DFT results

formula; space group; measured; theory; E_form [eV per atom]
CuAuCl4; C2/c; -; rev-vdW-DF2; -0.53
NbRhGe; Pnma; -; DFT (r2SCAN); -0.67
In4SiF8; P-1; -; DFT (r2SCAN); -2.47
Ru3YB2; P6/mmm, hexagonal; -; DFT (r2SCAN); -0.51
Li4RuH5; I4/m; -; DFT (r2SCAN); -0.44
MgLi2Si; R-3m, rhombohedral; -; DFT (r2SCAN); -0.25
Pd2BaAsP; I4/mmm, tetragonal; -; DFT (r2SCAN); -0.86
wurtzite ZnSe; P6_3mc, hexagonal; ZnSe (α, F-43m): formation enthalpy = -170.5 kJ/mol, or -0.8836 eV/atom (298.15 K, third-law evaluation, transpiration vapour pressure); DFT-LDA; -0.66
TaCsS3; P6_3mc, hexagonal; -; DFT (r2SCAN); -1.35
ScGaSb2O6; R3; -; r2SCAN+rVV10; -2.19
GaPd4NiAs; P4/mmm, tetragonal; -; DFT (r2SCAN); -0.42
TiBa2O4; I4/mmm, tetragonal; TiBa2O4 (P21/c): formation enthalpy = -2243 kJ/mol; hybrid DFT (HSE06); -3.09